Simulation summary

Task: estimate the DFT (PBE) result for Be₂LuN₂Cl (P-6m2) (remark: without LO-TO splitting).
Answer: ω_max(Γ) 807 cm⁻¹

Task: estimate the PET-MAD-S 1.6 (machine-learned potential) result for ScSe (Fm-3m) (on the lattice of ScS) (remark: without LO-TO splitting).
Answer: ω_max(Γ) 319 cm⁻¹

Q: What does DFT (PBE) give for HgZnSTe (P-4m2) (remark: without LO-TO splitting)?
A: The ω_max(Γ) is 250 cm⁻¹.

Task: estimate the PET-OMat-S (machine-learned potential) result for LiI (Fm-3m) (remark: without LO-TO splitting).
Answer: ω_max(Γ) 120 cm⁻¹
Measurements on LiI (Fm-3m) find a highest zone-centre phonon of 144 cm⁻¹ (film, far-infrared transmission).

Q: What does MACE-MPA-0 (machine-learned potential) give for Ba₂ZrRuO₆ (P4/mmm) (remark: without LO-TO splitting)?
A: The ω_max(Γ) is 657 cm⁻¹.

Q: What does SevenNet-0 (machine-learned potential) give for NbOS (Cmmm) (remark: without LO-TO splitting)?
A: The ω_max(Γ) is 496 cm⁻¹.

Task: estimate the SevenNet-l3i5 (machine-learned potential) result for CsCl-type TaMo (+1.5% biaxial strain in the (111) plane) (remark: without LO-TO splitting).
Answer: ω_max(Γ) 165 cm⁻¹

Task: estimate the rev-vdW-DF2 result for MoSeTe (P6₃mc) (at 2 GPa) (remark: without LO-TO splitting).
Answer: ω_max(Γ) 319 cm⁻¹

Task: estimate the DFT-LDA result for CdZnSeTe (P3m1) (remark: without LO-TO splitting).
Answer: ω_max(Γ) 193 cm⁻¹

Task: estimate the DFT (r2SCAN) result for Ga₃AlN₄ (Cmmm) (on the lattice of Sc3AlN4) (remark: without LO-TO splitting).
Answer: ω_max(Γ) 545 cm⁻¹

Q: What does DFT-LDA give for a 2D sheet of Ge₂P₂Te (remark: without LO-TO splitting)?
A: The ω_max(Γ) is 375 cm⁻¹.

Task: estimate the DFT (PBE) result for CsCl-type CaTl (+1.12% shear strain between [001] and [110]) (remark: without LO-TO splitting).
Answer: ω_max(Γ) 127 cm⁻¹

Q: What does DFT (PBEsol) give for HfWO5 (Pmma) (at 5 GPa) (remark: without LO-TO splitting)?
A: The ω_max(Γ) is 992 cm⁻¹.

Q: What does MACE-MPA-0 (machine-learned potential) give for PbSi₉ (I-4m2) (remark: without LO-TO splitting)?
A: The ω_max(Γ) is 413 cm⁻¹.

Q: What does DFT (PBEsol) give for AlBNP (R3m) (remark: without LO-TO splitting)?
A: The ω_max(Γ) is 858 cm⁻¹.

Q: What does CHGNet 0.3.0 (machine-learned potential) give for HgZn3S4 (P-4m2) (+2.4% biaxial strain in the (001) plane, other dimensions held) (remark: without LO-TO splitting)?
A: The ω_max(Γ) is 273 cm⁻¹.

Q: What does DFT (PBEsol) give for GeSiO₄ (P2) (-1.5% uniaxial strain along [001]) (remark: without LO-TO splitting)?
A: The ω_max(Γ) is 1084 cm⁻¹.

Task: estimate the DFT (PBE) result for hexagonal ZnS (remark: without LO-TO splitting).
Answer: ω_max(Γ) 322 cm⁻¹
Experimentally, ZnS (F-43m) has a highest zone-centre phonon of 276.9 cm⁻¹ (inelastic neutron scattering at room temperature).

Task: estimate the DFT-LDA result for ScIn₃C₃ (P-6m2) (remark: without LO-TO splitting).
Answer: ω_max(Γ) 535 cm⁻¹

Task: estimate the PET-OMAD-S (machine-learned potential) result for B2 PdAl (Pm-3m) (at 10 GPa) (remark: without LO-TO splitting).
Answer: ω_max(Γ) 273 cm⁻¹

Task: estimate the DFT-LDA result for CaF2-type NiSi₂ (-1.2% biaxial strain in the (001) plane) (remark: without LO-TO splitting).
Answer: ω_max(Γ) 348 cm⁻¹

Q: What does DFT (PBEsol) give for 2H-AgInO2 (P63/mmc) (remark: without LO-TO splitting)?
A: The ω_max(Γ) is 639 cm⁻¹.
In the lab, AgInO2 (3-layer polytype, R-3m) shows a highest zone-centre phonon of 614 cm⁻¹ (powder, Raman).

Task: estimate the PET-OMAD-S (machine-learned potential) result for wurtzite CdO (remark: without LO-TO splitting).
Answer: ω_max(Γ) 419 cm⁻¹
When CdO (rocksalt, Fm-3m) is measured, the highest zone-centre phonon is 262 cm⁻¹ (infrared measurements).

Task: estimate the SevenNet-l3i5 (machine-learned potential) result for ErNbO4 (I-4m2) (remark: without LO-TO splitting).
Answer: ω_max(Γ) 661 cm⁻¹